First-principles data

PBE+D3(BJ) predicts that CsRbMg2Cl6 (P-6m2) has a hole mass (harmonic mean over directions) of 1.804 m_e, a shear modulus (Hill average) of 6.94 GPa, a Young's modulus (Hill average) of 18.37 GPa and an energy of mixing from CsMgCl3 and RbMgCl3 in the P63/mmc structure of 2.304 meV/atom.
DFT-r2SCAN gives the (010) facet of In3NPAs (Cm) (8.1 Å film) a calculated band gap of 1.08 eV.
SevenNet-l3i5 (machine-learned potential) predicts that AlGa5PN5 (Cm) has a shear modulus (Hill average) of 67.16 GPa, a Young's modulus (Hill average) of 173.2 GPa, a highest zone-centre vibration of the computed cell of 590.7 cm⁻¹, an energy of mixing from Ga5AlN6 and Ga5AlP6 in the Cm structure of 173.4 meV/atom, a Poisson's ratio (Hill average) of 0.290 and a Vickers hardness (empirical estimate) of 10.14 GPa.
PBE+D3 predicts that a 2D form of CdCl2 (R-3m) (3 layers) has an electron affinity of 4.36 eV.
DFT (LDA) predicts that a neutral Te-on-Mg antisite in MgCdTe2 (R3m) (28-atom cell, from the pure elements) (remark: doubtful: it includes the strain energy of another functional's geometry) has a formation energy of 2.97 eV.
DFT-PBEsol gives Lu2Al2GeSi (Imm2) a formation energy of -0.49 eV/atom.
DFT-PBE predicts that the neutral Vac_{N} defect (site 1 of 8) in ordered Ge0.5Si2.5N4 (Pm) (28-atom cell, from the pure elements) (remark: doubtful) has a formation energy of 5.07 eV.
r²SCAN+D3(BJ) predicts that the (10-10) facet of 4H-Ge (10.4 Å film, hydrogen-capped) has an electron affinity of 3.49 eV.
PET-OMat-S (machine-learned potential) predicts that Zr4CrN5 (Immm) (remark: without LO-TO splitting) has a highest zone-center phonon of 555 cm-1.
MACE-MPA-0 (machine-learned potential) gives the Lu_{Ca} defect in alpha-CaH2 (1 in 8) a substitution energy of 0.25 eV.
DFT-PBEsol predicts that NbAs2 (C2/m) has a lattice constant a of 9.338 Å, a lattice constant b of 3.363 Å, a lattice constant c of 7.772 Å and a β of the conventional cell of 119.4 °. Measurements on it find a = 9.356, b = 3.383, c = 7.797 Å (powder X-ray diffraction, on the paper's own axes).
r²SCAN+rVV10 gives NbTiO4 (Cm) (remark: doubtful: it includes the strain energy of another functional's geometry) a formation energy of -3.09 eV/atom.
PBE+D3(BJ) predicts that the (100) facet of AlAu (P21/m) (12.8 Å film) has a work function of 4.44 eV.
DFT (LDA) gives Sb2S3 (C2/m) a volume of 22.9 Å³/atom. As measured, Sb2S3 (Pnma) has a volume of 24.22 Å³/atom (128 K, diffraction).
DFT-PBEsol predicts that the As_{Ge} defect (site 4 of 5) in Ge5Sn7 (Pmm2) (10% As) has a density of states within about 0.4 eV of the Fermi level of 0.140 states/eV per atom.
DFT-r2SCAN gives the (100) facet of AuCsO (Cmcm) (11.6 Å film) a surface energy of 0.24 J/m2.
DFT-PBEsol predicts that the (11-20) facet of nickeline (NiAs) (P63/mmc) (3.6 Å film) has a mean distance to the nearest neighbour of 2.301 Å, a distance between the film's outermost nuclei of 2.309 Å and a shortest distance between two atoms of 2.301 Å.
HSE06@PBE predicts that the (010) facet of ordered Mg0.5Zn0.5O (C2/m) (6.1 Å film) has a calculated smallest direct gap of 2.671 eV. When Mg0.5Zn0.5O (alloy, P63mc) is measured, the band gap is 4.5 eV (film).
DFT (LDA) gives NiMoSi (F-43m) a density of states within about 0.4 eV of the Fermi level of 1.456 states/eV per atom and a largest spin moment on one atom of 0.000 μB.
DFT (LDA) gives the neutral Va_{Ti} defect (next to 6 N) in VTi2CN2 (P3m1) (24-atom cell) a density of states within about 0.4 eV of the Fermi level of 0.353 states/eV per atom.
DFT-PBEsol predicts that the (010) facet of CoFe3 (Cmmm) (7.9 Å film) has a mean distance to the nearest neighbour of 2.393 Å, a distance between the film's outermost nuclei of 5.999 Å and a shortest distance between two atoms of 2.340 Å.
SevenNet-0 (machine-learned potential) gives PbSn3PdFe (C2) a shear modulus (Hill average) of 13.49 GPa, a Young's modulus (Hill average) of 37.97 GPa, a highest zone-centre vibration of the computed cell of 152.0 cm⁻¹ and an energy of mixing from FePdPb4 and FePdSn4 in the I422 structure of 8.519 meV/atom.
DFT-PBEsol gives the (11-20) surface of TaWN2 (P3m1) (9.1 Å film) a mean distance to the nearest neighbour of 2.000 Å, a distance between the film's outermost nuclei of 8.041 Å and a shortest distance between two atoms of 1.902 Å.
r²SCAN+rVV10 gives the (110) facet of CsCl-type FeV (12.0 Å film) (remark: doubtful) a magnetic moment of 0.28 μB/atom.
PBEsol+D3(BJ) gives ordered Cd0.75Hg0.25Se0.125S0.125Te0.75 (R3m) (remark: doubtful: it includes the strain energy of another functional's geometry) a formation energy of -0.27 eV/atom.
DFT-PBEsol predicts that a 2D form of HfS3 has a lattice constant a of 3.567 Å, a lattice constant b of 5.040 Å, a mean distance to the nearest neighbour of 2.331 Å, a height between the outermost atoms of 5.823 Å and a mean distance from Hf to its 8 nearest neighbours of 2.600 Å.
DFT-PBEsol gives Mn2CoFe2 (I4mm) a density of states within about 0.4 eV of the Fermi level of 1.136 states/eV per atom, a spin polarisation near the Fermi level of 39.70 % and a largest spin moment on one atom of 2.420 μB.
MS2 predicts that the (110) facet of AlGaIrRu (P4mm) (4.2 Å film) has a calculated band gap of 0.00 eV.
rSCAN predicts that perovskite CdCsF3 has a calculated widest gap near the Fermi level of 3.977 eV and a calculated gap between filled and empty levels of 3.977 eV.
DFT-PBEsol predicts that the (001) facet of PtCoFe2 (Cmcm) (4.1 Å film) has a magnetic moment of 2.04 μB/atom.
DFT-PBEsol predicts that Y2ScIn3N6 (Pm) (remark: doubtful: it includes the strain energy of another functional's geometry) has an energy of mixing from YSc2N3 and YIn2N3 in the Cmcm structure of 14.17 meV/atom.
DFT-PBEsol gives the (010) facet of Sn2ZnNa6 (C2/m) (8.1 Å film) a work function of 3.18 eV.